First-principles data

compound	symmetry	system	functional	volume [Å³ per atom]	lab value
Ir5GaAl4	P4/mmm	-	HSE12s	13	-
BaGa2HfO6	R-3	-	HSE06 hybrid DFT	15	-
Zn2InBi2	I4/mmm	-	GGA-PBEsol	25	-
Ba2FeCu3Ga10	Cm	at 2.5 GPa	HSE06 hybrid DFT	18	-
γ-silicon nitride	Fd-3m	-1.5% biaxial strain in the (111) plane	HSE06 hybrid DFT	8	unstrained Si3N4 (P63/m): volume = 10.40 Å³/atom (295 K, diffraction)
HgS (mercuric sulfide)	P3_121	-	rev-vdW-DF2	21	volume = 23.55 Å³/atom (diffraction)
Zr3CrSe8	P-3m1	-	rev-vdW-DF2	24	-
AuSi4	Ccce	-	DFT-LDA	16	-
Hf4NbN4	I4/m	-	r2SCAN-L	13	-
Mg2Cd4Se2S3Te	Cm	-	HSE06 hybrid DFT	27	-
NiAg8In5	Amm2	-0.5% biaxial strain in the (001) plane	GGA-PBEsol	18	-
KPb2F5	I4/mmm	-	r2SCAN+rVV10	17	-
ZnIn2SnSb4	Fmm2	-	r2SCAN meta-GGA	33	-
La8IrRuZn6	Cmmm	-	PET-OMAD-S (machine-learned potential)	24	-
Al6Sn5	R-3c	-	MACE-MPA-0 (machine-learned potential)	26	-
AlNi	C2/m	+3% biaxial strain in the (001) plane	MACE-MPA-0 (machine-learned potential)	14	unstrained AlNi (Pm-3m): volume = 11.96 Å³/atom (diffraction)